Computed values

Experiment gives TiCu (P4/nmm) a volume of 14.22 Å³/atom (diffraction).
Task: estimate the RPBE result for γ-TiCu (space group P4/nmm).
Answer: average volume per atom 14.9 Å^3/atom